NaNpCO5 (space group Pmn21) by PET-OMat-S (machine-learned potential) => volume 15 Å³/atom; vs measured: volume = 14.16 Å³/atom (diffraction)